Computed values

Calculations on HfTa2N in P4/nmm with r2SCAN meta-GGA yield a mean atomic volume of 15.1 Å³/atom. With DFT (PBEsol), we obtain for tetragonal Ni2SrSi2 in No. 139 (remark: without LO-TO splitting) a top zone-centre optical mode of 352 1/cm. Calculations on Bi4SSeTe4 in Pm with PET-OMAD-S+D3(BJ) (machine-learned potential) yield a mean atomic volume of 29.3 Å³/atom. With r2SCAN meta-GGA, we obtain for monoclinic InNaLi2I4 in No. 10 a static εr of 22.8. Calculations on orthorhombic Al4CuPtTi2 in No. 38 with DFT-LDA yield a calculated bandgap of 0.00 eV. Experimentally, RbO4Cl (Pnma) has a formation enthalpy of -437.2 kJ/mol (298.15 K, evaluated thermochemical table). Calculations on RbO4Cl in I-42m with MS2 yield a heat of formation of -0.68 eV atom⁻¹. With r2SCAN+rVV10, we obtain for tetragonal SnHg2SiAs4 in No. 82 a mean atomic volume of 25.9 Å³/atom. With r2SCAN meta-GGA, we obtain for rhombohedral Rh4SbAs3Se4 in No. 146 a heat of formation of -0.64 eV atom⁻¹. With TASK, we obtain for triclinic Al2ZnSeTe3 in No. 1 (-1.5% [001] uniaxial strain) a calculated lowest direct band-gap energy E_dir of 2.995 eV. Calculations on cubic GaMn2W in No. 225 with DFT (PBEsol) (remark: without LO-TO splitting) yield a top zone-centre optical mode of 277 1/cm. Calculations on ScInGa2N4 in Cm with r2SCAN meta-GGA yield a mean atomic volume of 10.9 Å³/atom. With DFT (PBEsol), we obtain for tetragonal NiHfTi2 in No. 123 a ρ of 8.705 g/cm^3, an average nearest-neighbour interatomic distance of 2.679 Å, an a of 3.024 Å, a c-axis lattice parameter of 6.945 Å and an average distance from the Hf site to its 14 nearest neighbors of 3.034 Å. Calculations on orthorhombic InCu2Y2 in No. 71 with HSE06 hybrid DFT (remark: without LO-TO splitting) yield a top zone-centre optical mode of 196 1/cm. Calculations on orthorhombic InMgNO in No. 26 with SevenNet-l3i5 (machine-learned potential) (remark: without LO-TO splitting) yield a top zone-centre optical mode of 566 1/cm. Calculations on trigonal PdAu2In2 in No. 164 with r2SCAN meta-GGA yield a ρ × λ parallel to the c axis of 10.09 10⁻¹⁶ Ω m². Calculations on SrPt2Al9 in P6/mmm with PET-OMat-S (machine-learned potential) yield a GH of 38.75 GPa, a Young's modulus (Voigt–Reuss–Hill average) of 100.5 GPa, an elastic tensor component C11 of 146.3 GPa, an elastic tensor component C12 of 77.73 GPa, an elastic tensor component C13 of 46.27 GPa and an elastic tensor component C33 of 121.5 GPa. Calculations on triclinic CsPOBrCl3 in No. 1 with r2SCAN meta-GGA (remark: without LO-TO splitting) yield a top zone-centre optical mode of 1215 1/cm. With HSE06 hybrid DFT, we obtain for orthorhombic ordered In0.5Ga0.5Se in No. 31 a calculated bandgap of 1.38 eV. In experiments on unstrained Mg2SiO4 (Pnma), the optical gap is 8.4 eV (optical absorption and reflectivity). Calculations on trigonal magnesium orthosilicate in No. 164 (biaxially strained by +1% in the (0001) plane) with r2SCAN+D3(BJ)-ATM yield a calculated bandgap of 5.59 eV. With DFT (PBEsol), we obtain for YCuTe2O8 in P-1 a heat of formation of -1.44 eV atom⁻¹. With DFT (PBEsol), we obtain for InAl2PAs2 in P3m1 (+1% uniaxial strain along [0001]) (remark: without LO-TO splitting) a top zone-centre optical mode of 408 1/cm. Calculations on trigonal RhMgCsCl6 in No. 149 with DFT (PBEsol) yield a lowest q = 0 optical phonon frequency ν_opt (minus sign if imaginary) of 43.71 1/cm, an average electronic part of the relative permittivity of 3.154, a long-wavelength refractive index n∞ averaged over polarisation directions of 1.776 and an optical birefringence (extraordinary minus ordinary) of -0.170. With DFT (PBEsol), we obtain for Al2S3 in R-3 (remark: without LO-TO splitting) a top zone-centre optical mode of 453 1/cm. With DFT-LDA, we obtain for RuAl2 in I4/mmm (-2.25% uniaxial strain along [110]) a mean atomic volume of 13.3 Å³/atom.